We ran revPBE+D3(BJ) on the (10-10) face of wurtzite InP (thickness t = 7.3 Å) and found that its calculated band gap is 1.3 eV. Experiment gives InP (P63mc) a band gap of 1.42 eV (nanostructure, 300 K, photoluminescence).
We ran r2SCAN+rVV10 on Cs3KAg2SbBi in Pm and found that its hole effective mass (harmonic mean over directions) is 1.906 m_e.
We ran PBE0@PBE on Ga3TeSe2 in Cm and found that its calculated E_g^dir is 1.814 eV.
We ran r2SCAN+SOC on VSiC2 in P3m1 and found that its average DOS within approximately ±0.4 eV of the Fermi level is 0.383 states/eV per atom.